Simulation summary

According to Hartree-Fock, K2MgZrS4 (space group P2/m) has a lowest optical phonon at the zone centre (negative if imaginary) of 89.06 cm⁻¹.

At the DFT-PBEsol level, BaFeO3 (space group Pm-3m) (-2.25% biaxial strain in the (001) plane, other dimensions held) shows a net magnetic moment of 0.69 μB/atom. In experiments on unstrained BaFeO3 (cubic perovskite, Pm-3m), the saturation moment per atom is 0.7 μB (powder, in a saturating field, magnetisation).

According to r2SCAN+D3(BJ), ordered Al₀.₅In₀.₅N (space group P4̄m2) (uniaxially strained by +2% along [100]) has a calculated smallest direct gap of 1.504 eV. Experiment gives Al0.5In0.5N (alloy, wurtzite, P63mc) an optical gap of 2.56 eV (film, sputtered on sapphire, degenerate n-type 10^20-10^21 cm-3, Burstein-Moss shifted).

At the DFT-PBEsol level, NbW₄Mo (space group C2/m) (under 4 GPa pressure) shows a density of states within about 0.2 eV of the Fermi level of 0.403 states/eV per atom.

According to vdW-DF3-opt2, RbZnGaBr₆ (space group P312) has a mean electron effective mass of 0.54 m_e.

According to hybrid DFT (HSE06), Ti₄CN₃ (space group I4/mmm) has a formation energy of -1.68 eV/atom.

At the HSE06+D3(BJ) level, ZnBiCl (space group Cmcm) shows a calculated smallest direct gap of 0.705 eV, a shear modulus (Hill average) of 16.28 GPa, a Young's modulus (Hill average) of 42.03 GPa and a Poisson's ratio (Hill average) of 0.291.

According to DFT-PBEsol, BaAl₂O₄ (space group C2) has a mean distance from Al to its 4 nearest neighbours of 1.755 Å.

At the DFT-PBEsol level, Sr2HfSe4 (space group Pbam) (on the lattice of Sr2HfS4) (remark: doubtful) shows a static dielectric constant of 23.1.

According to PET-OMat-S (machine-learned potential), Sr₂AuSb (space group P4/mmm) has a lowest optical phonon at the zone centre (negative if imaginary) of 12.58 cm⁻¹.

According to DFT-PBEsol, Sr₅TeS₃Se (space group Cm) has a static dielectric constant of 12.2.

At the HISS level, LuNbN₂ (space group P6₃/mmc) (remark: without LO-TO splitting) shows a highest zone-center phonon frequency of 718 cm-1.

According to DFT (r2SCAN), HgBe2S2Se (space group R3m) has a formation energy of -0.68 eV/atom.

At the DFT (r2SCAN) level, HfGeO₄ (space group Pmmm) shows a hole mass (harmonic mean over directions) of 2.092 m_e.

At the rVV10 level, Sn2CrMoS8 (space group P3m1) (remark: not the ground state) shows a net magnetic moment of 0.17 μB/atom.

According to DFT-PBEsol, FrCs2I3Cl6 (space group C2/m) has a volume of 34.7 Å³/atom.

At the PET-OMat-S (machine-learned potential) level, CdTaN2 (space group P4/mmm) shows a lowest optical phonon at the zone centre (negative if imaginary) of -319.1 cm⁻¹.

At the TASK level, Mg₂SnSiAs₄ (space group I4̄) shows a calculated band gap of 2.06 eV.

At the hybrid DFT (HSE06) level, CdZn₄Se₄Te (space group R3m) shows a calculated band gap of 0.66 eV.

According to r2SCAN+rVV10, TiPd4 (space group I4/m) (on the lattice of CrPd4) has a density of states within about 0.2 eV of the Fermi level of 0.964 states/eV per atom.

According to SevenNet-l3i5 (machine-learned potential), Sn2PbSi (space group P-6m2) (remark: doubtful: it relaxed to a cell whose proportions differ from the given one's by over 8%) has a volume of 33.7 Å³/atom.

At the DFT (LDA) level, RbLiCu₂Br₄ (space group I222) shows a hole mass (harmonic mean over directions) of 1.438 m_e.

According to DFT (r2SCAN), LiRh₂In (space group Fm3̄m) has a calculated band gap of 0.00 eV.

At the DFT (LDA) level, Ca₂HgSi (space group Fm3̄m) (remark: without LO-TO splitting) shows a highest zone-center phonon frequency of 203 cm-1.

According to hybrid DFT (HSE06), LaZnSi (space group P6̄m2) ((0001) biaxial strain, ε = +2%) (remark: without LO-TO splitting) has a highest zone-center phonon frequency of 293 cm-1.

According to DFT (LDA), Cu₂CdSnS₂Te₂ (space group Fmm2) (under 1 GPa pressure) has a density of states within about 0.2 eV of the Fermi level of 0.087 states/eV per atom.

At the DFT (r2SCAN) level, Rb₂PbCd₂S₄ (space group C2/m) shows a formation energy of -1.00 eV/atom.

At the DFT (r2SCAN) level, Y₆Al₂C (space group Fm3̄m) shows a formation energy of -0.42 eV/atom.

At the PET-OMAD-S (machine-learned potential) level, TiIrSi (space group Pnma) shows a volume of 14.3 Å³/atom.

At the DFT-PBEsol level, TiRe2Mo (space group Fm-3m) shows an electron-phonon coupling constant λ of 0.229 and an electrons' mean free path at 300 K of 16.87 nm.

According to DFT (LDA), TaAs (space group R3m) has a volume of 17.0 Å³/atom.

At the HISS level, MgHgZn₂Se₄ (space group P4̄m2) shows a mean electron effective mass of 0.14 m_e.